Calculated properties

Crystal; Space group; System; Theory; Result; expt.
Rb2CdCl2F2; I4/mmm; -; r2SCAN+rVV10; net magnetic moment μ 0.00 Bohr magnetons per atom; -
BaPdSi; No. 198; -; r2SCAN with spin-orbit coupling; mean spin-splitting energy ⟨ΔE⟩ at E_F (r²SCAN) 29 meV; -
Ba3Al2Sn2; No. 71; -; r²SCAN; V/N 36.1 Å³/atom; volume 35.41 Å³/atom (diffraction)
Li2BiInS4; P2/c; -; r²SCAN; formation energy -0.94 eV/atom; -
CsSnP; P3m1; gap: HSE06, wavelength: 589, thickness: 500; r²SCAN; calculated E_P at the smallest direct gap 1.10 eV; -
Cs4Na3NbAs4; No. 111; -; r²SCAN; net magnetic moment μ 0.00 Bohr magnetons per atom; -
Na4BaTe2; No. 160; -; r2SCAN+rVV10; calculated energy gap 0.00 eV; -
NiMn2F6; R3; -; PBE+U; calculated minimum direct energy gap 3.99 eV; -
Sr2CoSbO6; No. 139; -; r2SCAN+U; net magnetic moment μ 0.00 Bohr magnetons per atom; -
silver tetrachloroaluminate; No. 7; -; r2SCAN+rVV10; net magnetic moment μ 0.00 Bohr magnetons per atom; -
Tl2CuScCl6; No. 225; -; r²SCAN; "effective electron mass m_n* in the direction of lowest mass 2.315 mₑ; electron effective mass in the heaviest direction 2.315 mₑ; DOS effective mass of electrons m_de 4.894 mₑ; vertical energy gap from the conduction band edge to the next band up 0.22 eV; smallest principal effective mass of holes 2.309 mₑ; largest principal effective mass of holes 2.309 mₑ"; -
Li2AuSb; F-43m; -; r2SCAN with spin-orbit coupling; signed inversion gap at the r2SCAN level (positive if normal, negative if inverted) -0.73 eV; -